{"compound": "VAlLa3Se7", "space_group": "P6_3", "method": "r2SCAN+rVV10", "maximum integrated spin magnetization within an atomic sphere [μ_B]": 2.36, "mean spin splitting ⟨ΔE_s⟩ of the filled bands (topmost 1 eV) [eV]": 0.004, "mean spin-splitting energy over the first 1 eV of the unoccupied bands [eV]": 0.006, "total energy of the lowest non-AM ordering minus that of the lowest AM ordering [meV per magnetic atom]": 0.0}
{"compound": "Co2LiRb3Br8", "space_group": "P-3m1", "method": "r2SCAN+U+rVV10", "maximum integrated spin magnetization within an atomic sphere [μ_B]": 2.58}
{"compound": "V2NbAg2S6", "space_group": "P-1", "method": "DFT (r2SCAN)", "maximum integrated spin magnetization within an atomic sphere [μ_B]": 1.71}
{"compound": "VBa2H6", "space_group": "Fm-3m", "method": "DFT (r2SCAN)", "maximum integrated spin magnetization within an atomic sphere [μ_B]": 1.70}
{"compound": "Rh2CrMg", "space_group": "P4/mmm", "method": "DFT (r2SCAN)", "maximum integrated spin magnetization within an atomic sphere [μ_B]": 3.00}
{"compound": "EuPdIn4", "space_group": "Cmcm", "method": "DFT (r2SCAN)", "maximum integrated spin magnetization within an atomic sphere [μ_B]": 6.85}
{"compound": "Pd9FeNb2", "space_group": "P4/mmm", "method": "DFT (r2SCAN)", "maximum integrated spin magnetization within an atomic sphere [μ_B]": 3.47}
{"compound": "MnTeO3", "space_group": "Pnma", "method": "r2SCAN+U", "maximum integrated spin magnetization within an atomic sphere [μ_B]": 4.26, "mean spin splitting ⟨ΔE_s⟩ of the filled bands (topmost 1 eV) [eV]": 0.020, "mean spin-splitting energy over the first 1 eV of the unoccupied bands [eV]": 0.046, "total energy of the lowest non-AM ordering minus that of the lowest AM ordering [meV per magnetic atom]": 2.9}
{"compound": "Ir5Mn", "space_group": "Cm", "method": "DFT (r2SCAN)", "maximum integrated spin magnetization within an atomic sphere [μ_B]": 3.60}
{"compound": "V2Y5O12", "space_group": "C2/m", "method": "r2SCAN+U", "maximum integrated spin magnetization within an atomic sphere [μ_B]": 0.42}
{"compound": "Ir2CrTa", "space_group": "P4/mmm", "method": "DFT (r2SCAN)", "maximum integrated spin magnetization within an atomic sphere [μ_B]": 2.86}
{"compound": "IrMnSi", "space_group": "Pnma", "method": "DFT (r2SCAN)", "maximum integrated spin magnetization within an atomic sphere [μ_B]": 3.86, "total energy of the lowest non-AM ordering minus that of the lowest AM ordering [meV per magnetic atom]": -101, "measured": "ordered moment 3.8 μB (for Mn, non-collinear cycloidal magnetic structure, neutron scattering)"}
{"compound": "Mn2NbHf", "space_group": "P4/mmm", "method": "DFT (r2SCAN)", "maximum integrated spin magnetization within an atomic sphere [μ_B]": 3.49, "total energy of the lowest non-AM ordering minus that of the lowest AM ordering [meV per magnetic atom]": -321}
{"compound": "Ir2Co", "space_group": "P-3m1", "method": "DFT (r2SCAN)", "maximum integrated spin magnetization within an atomic sphere [μ_B]": 2.00}
{"compound": "VNiFrF6", "space_group": "Imma", "method": "r2SCAN+U", "maximum integrated spin magnetization within an atomic sphere [μ_B]": 1.74, "mean spin splitting ⟨ΔE_s⟩ of the filled bands (topmost 1 eV) [eV]": 0.013, "mean spin-splitting energy over the first 1 eV of the unoccupied bands [eV]": 0.007, "total energy of the lowest non-AM ordering minus that of the lowest AM ordering [meV per magnetic atom]": 0.2}
{"compound": "PdTiZr6", "space_group": "I4/mmm", "method": "DFT (r2SCAN)", "maximum integrated spin magnetization within an atomic sphere [μ_B]": 1.61}
{"compound": "NaAmC2O6", "space_group": "Pmc2_1", "method": "DFT (r2SCAN)", "maximum integrated spin magnetization within an atomic sphere [μ_B]": 5.60, "total energy of the lowest non-AM ordering minus that of the lowest AM ordering [meV per magnetic atom]": -0.7}
{"compound": "Fe5MnTa2B2", "space_group": "P4/mbm", "method": "DFT (r2SCAN)", "maximum integrated spin magnetization within an atomic sphere [μ_B]": 2.73, "mean spin splitting ⟨ΔE_s⟩ of the filled bands (topmost 1 eV) [eV]": 0.021, "mean spin-splitting energy over the first 1 eV of the unoccupied bands [eV]": 0.027}
{"compound": "Li3SrOsN3", "space_group": "R-3", "method": "DFT (r2SCAN)", "maximum integrated spin magnetization within an atomic sphere [μ_B]": 0.37}
{"compound": "Rh2RbCs3O6", "space_group": "C2/m", "method": "r2SCAN+rVV10", "maximum integrated spin magnetization within an atomic sphere [μ_B]": 0.42}
{"compound": "Al4IrCeSi2", "space_group": "P4/mmm", "method": "DFT (r2SCAN)", "maximum integrated spin magnetization within an atomic sphere [μ_B]": 0.93, "measured": "ordered moment 1.41 μB (for Ce, at 3.2 K, by neutron diffraction, on a powder)"}
{"compound": "FeScGe", "space_group": "P-62m", "method": "DFT (r2SCAN)", "maximum integrated spin magnetization within an atomic sphere [μ_B]": 2.79, "measured": "ordered moment 0.53 μB (for Fe, at 4 K, by neutron diffraction, on a single crystal)"}
{"compound": "Ba2CuUO6", "space_group": "I4/mmm", "method": "r2SCAN+U", "maximum integrated spin magnetization within an atomic sphere [μ_B]": 0.69}
{"compound": "Ta2NiPd9", "space_group": "P4/mmm", "method": "DFT (r2SCAN)", "maximum integrated spin magnetization within an atomic sphere [μ_B]": 1.17}